{"compound": "InPd", "space_group": "P63/mmc", "experiment": "InPd (Pm-3m): formation enthalpy -122.8 kJ/mol (powder, 320 K, liquid-tin solution calorimetry)", "method": "optB88-vdW", "energy of formation [eV per atom]": -0.43}
{"compound": "Lu3ScS4F4", "space_group": "I4mm", "method": "MVS", "remark": "doubtful", "hole mass (harmonic mean over directions) [m_e]": 0.527}
{"compound": "LiTiNO", "space_group": "#59", "method": "LDA", "computed smallest direct gap [eV]": 0.969}
{"compound": "BaCaGa4O8", "space_group": "#44", "system": "under 20 GPa pressure", "method": "r2SCAN", "remark": "without LO-TO splitting", "top optical phonon [cm⁻¹]": 855}
{"compound": "CaCdZn2Te4", "space_group": "#115", "method": "mBJ", "hole mass (harmonic mean over directions) [m_e]": 0.839}
{"compound": "YAgIn5", "space_group": "#123", "method": "HSE06", "computed band gap [eV]": 0.00}
{"compound": "cubic spinel Ge3N4", "method": "r2SCAN", "computed band gap [eV]": 2.68}
{"compound": "KAgZn3S2O2", "space_group": "#8", "method": "PBEsol", "highest zone-centre vibration of the computed cell [cm⁻¹]": 533.9}
{"compound": "Ru2Co", "space_group": "#189", "method": "r2SCAN", "resistivity at 300 K [μΩ cm]": 28.1}
{"compound": "CdZn3Te4", "space_group": "#115", "method": "r2SCAN", "lowest optical phonon at the zone centre (negative if imaginary) [cm⁻¹]": 38.01, "mean electronic relative permittivity": 7.797, "long-wavelength refractive index (mean over directions)": 2.792}
{"compound": "Ag2CuVTe4", "space_group": "P-42m", "method": "HSE06", "computed band gap [eV]": 1.31}
{"compound": "GaInNAs", "space_group": "#31", "method": "r2SCAN", "density [g/cm³]": 6.058, "mean distance to the nearest neighbour [Å]": 2.121, "lattice constant a [Å]": 3.778, "lattice constant b [Å]": 7.472, "lattice constant c [Å]": 5.310, "mean distance from In to its 3 nearest neighbours [Å]": 2.220}